PET-MAD-S 1.6 (machine-learned potential) predicts that Ni2AuSn (Cmcm, orthorhombic) ((001) biaxial strain, ε = -1.2%) has a volume of 14.3 Å³ per atom.
CHGNet 0.3.0 (machine-learned potential) gives hexagonal lithium iodide a volume of 33.8 Å³ per atom. In experiments on LiI (Fm-3m), the volume is 27.00 Å³/atom (diffraction).
DFT-PBE gives CoCdO3 (C2/c, monoclinic) a volume of 11.5 Å³ per atom.
MS2 gives rock-salt lanthanum mononitride (Fm-3m, cubic) a volume of 18.4 Å³ per atom. In the lab, it shows a volume of 18.30 Å³/atom (diffraction).
DFT-PBEsol predicts that CaLaPd4Ge4 (C2/m, monoclinic) (+1.5% strain applied along the [010] axis) has a volume of 18.9 Å³ per atom.
DFT-PBE predicts that Zr4ZnPbC2 (P-6m2, hexagonal) has a volume of 17.9 Å³ per atom.
MACE-MPA-0 (machine-learned potential) gives CuPt-ordered InGaP2 a volume of 23.9 Å³ per atom.
DFT-PBEsol gives D022 TaPd3 (I4/mmm) a volume of 14.9 Å³ per atom. When it is measured, the volume is 15.01 Å³/atom (diffraction).